{"compound": "ilmenite-type CaSnO₃", "system": "(112̄0) slab, 11.0 Å thick", "method": "SCAN+rVV10", "computed band gap [eV]": 2.85, "experiment": "bulk CaSnO3 (R-3): band gap 4.4 eV (powder, optical absorption)"}
{"compound": "Ir₂Rh", "space_group": "I4/mmm", "system": "(101) slab, 10.5 Å thick", "method": "r2SCAN", "D(E) averaged from about 0.2 eV below to about 0.2 eV above E_F [states/eV per atom]": 1.173}
{"compound": "BaSr₄SnS₆", "space_group": "C2/m", "method": "HSE06", "energy of mixing ΔE_mix (reference states: Ba₅SnS₆ and Sr₅SnS₆, both in space group C2/m) [meV/atom]": 7.526}
{"compound": "Pt₂Cu", "space_group": "I4/mmm", "system": "(001) slab, 11.2 Å thick", "method": "r2SCAN+SOC", "specific surface energy [J m⁻²]": 2.04}